First-principles data

1. rock salt barium sulphide (Fm-3m): PBE a 6.443 Å, crystallographic density D<sub>x</sub> 4.206 g cm⁻³, mean nearest-neighbour (NN) spacing 3.222 Å, shortest Ba nearest-neighbor distance 3.222 Å; vs experiment: a = 6.39 Å (rock salt), density 4.25 g/cm³ (cubic, 298 K)
2. tetragonal lanthanum yttrium aluminum oxide LaYAl<sub>2</sub>O<sub>6</sub> (I-42m), -3.6% uniaxial strain along [100]: PBEsol mean atomic volume 10 A^3/atom
3. tetragonal Ti<sub>3</sub>MoRuCo intermetallic (P4mm), +0.5% biaxial strain in the (001) plane: PBE strain along the (001) plane normal -0.341 %
4. tetragonal AuGaBi<sub>2</sub> intermetallic (P4/mmm): PBEsol formation energy 0.1 eV/atom
5. rhombohedral Nb<sub>3</sub>V<sub>3</sub>Mn<sub>2</sub> intermetallic (R3m): PET-OMat-S (machine-learned potential) C44 60.52 GPa, VRH Poisson's ratio 0.393, polycrystalline longitudinal sound velocity 5.710 km/s, polycrystalline transverse sound velocity 2.396 km/s, Debye temperature (elastic) 330.7 K
6. monoclinic yttrium scandium gallium nitride Y<sub>6</sub>ScGaN<sub>8</sub> (C2/m), -0.5% uniaxial strain along [001]: PBE a 22.11 Å, length of lattice vector b 3.387 Å, lattice parameter c 5.901 Å, crystallographic density D<sub>x</sub> 5.745 g cm⁻³, mean nearest-neighbour (NN) spacing 2.362 Å, distance from yttrium to the closest atom in its first coordination shell 2.370 Å
7. hexagonal Ag<sub>2</sub>In intermetallic (P6<sub>3</sub>/mmc): PBE crystallographic density D<sub>x</sub> 9.286 g cm⁻³, mean nearest-neighbour (NN) spacing 2.834 Å, a 4.830 Å, lattice parameter c 5.851 Å, avg. 1NN shell distance (Ag site) 3.070 Å
8. AuBr (P42/ncm), -3% uniaxial strain along [100]: vdW-DF-cx mean atomic volume 27 A^3/atom; vs experiment: unstrained AuBr (P42/ncm): volume 28.02 Å³/atom (diffraction)
9. rhombohedral ruthenium iridium silicide RuIrSi<sub>4</sub> (R-3m): PBE mean atomic volume 15 A^3/atom
10. MoSeS (P-6m2): GFN1-xTB (tight binding) (remark: doubtful: it relaxed to a cell whose proportions differ from the given one's by over 8%; without LO-TO splitting) top zone-centre optical mode 396 1/cm; vs experiment: MoSeS (Janus 2H-type monolayer, P3m1): highest zone-centre phonon 444 cm⁻¹ (monolayer, 10 K, Raman)
11. monoclinic lithium chromium titanium oxide Li<sub>3</sub>Cr<sub>3</sub>TiO<sub>8</sub> (C2/m): PBE+U mean atomic volume 10 A^3/atom
12. orthorhombic palladium nickel boride Pd<sub>2</sub>NiB<sub>3</sub> (Cmcm), +3% uniaxial strain along [010]: CHGNet 0.3.0 (machine-learned potential) elastic strain energy 2.058 meV/atom, uniaxial stress σ (positive in tension) 2.337 GPa
13. rhombohedral tin zinc sulfide SnZnS<sub>2</sub> (R3m): LDA theoretical band gap 0.7 eV
14. SnSi2Ge3 (I-4m2), +3% biaxial strain in the (001) plane: GFN1-xTB (tight binding) mean atomic volume 25 A^3/atom
15. orthorhombic FeCoPt intermetallic (Imm2): PBEsol a 2.640 Å, length of lattice vector b 3.557 Å, lattice parameter c 7.950 Å, crystallographic density D<sub>x</sub> 13.79 g cm⁻³, mean nearest-neighbour (NN) spacing 2.550 Å
16. rhombohedral Al<sub>2</sub>PSb (R3m): PW91 theoretical band gap 0.3 eV